Calculated properties

- Ca2SnTe3 in Immm, -2% uniaxial strain along [010]: HISS+SOC computed minimum vertical band gap 1.575 eV
- Na2RbH3 in Immm, No. 71: DFT-PBEsol max. Γ phonon freq. (computed cell) 900.2 cm-1
- V5Au in Cmmm: PET-MAD-S 1.6 (machine-learned potential) K_0 173 GPa
- LuCuO2 in P63/mmc, -1% biaxial strain in the (10-10) plane: DFT-r2SCAN wavenumber of the lowest-lying optical phonon at the Brillouin zone centre (negative if imaginary) 24.70 cm-1, average high-frequency dielectric constant 4.830, orientationally averaged refractive index in the long-wavelength limit 2.198
- Ca4ZnSe5 in I-4m2: DFT-HSE06 computed band gap 3.0 eV
- Cs5H3F2 in C2/m, No. 12: PET-MAD-S 1.6 (machine-learned potential) heat of formation -1.3 eV/atom
- antiperovskite Mn3InN in Pm-3m: MS2 atomic volume 13 A^3/atom
- LiLa2NbO6 in R3: GW (G₀W₀@r2SCAN) computed band gap 5.5 eV
- Ga5ZnNb2 in Cmmm, No. 65: DFT-PBEsol (remark: without LO-TO splitting) highest-frequency Γ mode without LO–TO splitting 269 cm-1
- CdBa2SbO6 in Fm-3m, No. 225: DFT-r2SCAN density of states within about 0.2 eV of the Fermi energy 0.951 states/eV per atom
- Ti7Cr in Cmmm: DFT-r2SCAN density of states within about 0.2 eV of the Fermi energy 1.323 states/eV per atom
- CuAuK2Te2 in C2/m, No. 12: DFT-PBEsol ε_s 10
- orthorhombic YLaO3 in Pnma, No. 62, 3 GPa: DFT-r2SCAN ε_s 36 [measured: YLaO3 (Pnma): static permittivity = 29 (film, La2O3 and Y2O3 combined 1:1)]
- Ta2O5 in Pmmn, No. 59, keeping the V2O5 lattice: HSE06+D3(BJ) (remark: without LO-TO splitting) highest-frequency Γ mode without LO–TO splitting 1111 cm-1
- CoO in Cmc2_1, No. 36: MACE-MPA-0 (machine-learned potential) (remark: doubtful: it relaxed to a cell whose proportions differ from the given one's by over 8%) atomic volume 12 A^3/atom [measured: CoO (Fm-3m): volume = 9.65 Å³/atom (diffraction)]
- AlFeH6 in R-3, No. 148: DFT-r2SCAN K_0 43 GPa